- MgZnO2 [Cm], +2% isotropic strain within the (100) plane: PET-MAD-S 1.6 (machine-learned potential) mean atomic volume 12 Å^3/atom
- fluorite-type CoSi2 [Fm-3m], -1.5% uniaxial strain along [110]: GFN1-xTB (tight binding) mean atomic volume 14 Å^3/atom; vs observed: unstrained CoSi2 (Fm-3m): volume = 12.87 Å³/atom (diffraction)